Computed values

* Bi2In4Se9 [P21/m]: r2SCAN+rVV10 theoretical band gap Eg 1.42 eV
* CdSnAsP [Cc], start: r²SCAN: GW (G0W0@r2SCAN) theoretical band gap Eg 0.64 eV
* MgFeGaO4 [Imma]: hybrid DFT (HSE06) theoretical band gap Eg 3.65 eV
* SrPb2Bi [P4/mmm]: r2SCAN+rVV10 theoretical band gap Eg 0.00 eV
* Ca2HfO4 [Pbam]: G0W0 with spin-orbit coupling theoretical band gap Eg 6.27 eV
* monoclinic germanium arsenide: r2SCAN+D4 theoretical band gap Eg 0.74 eV; vs expt.: band gap 0.8 eV (monoclinic layered, single crystal, 77 K, scanning tunnelling spectroscopy)
* LaAsP4 [P21/m]: hybrid DFT (HSE06) theoretical band gap Eg 0.64 eV
* Mg8Be7GeTe16 [I-4]: HSEsol theoretical band gap Eg 1.35 eV
* Zn8Se7S [F-43m]: hybrid DFT (HSE06) theoretical band gap Eg 2.53 eV
* RbTiWO5F [Ima2]: hybrid DFT (HSE06) theoretical band gap Eg 4.38 eV
* Ni3In [P63/mmc]: r2SCAN+rVV10 theoretical band gap Eg 0.00 eV; vs expt.: band gap 0 eV (a metal, no gap)
* PN5S3F2 [R3m]: hybrid DFT (HSE06) theoretical band gap Eg 3.63 eV